Calculations on Mn11ZnO16 (space group C2, #5) with PBE+U yield a magnetic moment of 0.2 μB per atom.
Calculations on ScInAlGaN4 (space group P2/m, #10) with PBEsol (remark: doubtful) yield a static dielectric constant of 45.
Calculations on Fe3TlTe3 (space group P63/m) (+1% uniaxial strain along [0001]) with PBEsol yield a mean transverse strain of -0.290 %.
With rev-vdW-DF2, we obtain for MoNbSeTe3 (space group P3m1, #156) a density of 7.253 g/cm³, a mean distance to the nearest neighbour of 2.702 Å, a lattice constant a of 3.548 Å, a lattice constant c of 13.67 Å and a mean distance from the Nb site to its 6 nearest neighbours of 2.706 Å.
Calculations on PbSiGe2 (space group P3m1) with MACE-MPA-0 (machine-learned potential) yield a bulk modulus of 51 GPa.
Calculations on MgCd2CoO4 (space group Cm) (-1.5% uniaxial strain along [001]) with PBEsol yield a volume of 14 Å³ per atom.
With LAK, we obtain for zinc-blende GaSb (space group F-43m) (remark: without LO-TO splitting) a highest zone-center phonon of 237 cm⁻¹. In the lab, it shows a highest zone-centre phonon of 225.6 cm⁻¹ (zinc blende, Raman scattering).
Calculations on GeSiN2O (space group P21) (+1.2% biaxial strain in the (001) plane) with HSE06@PBE yield a theoretical smallest direct gap of 5.222 eV.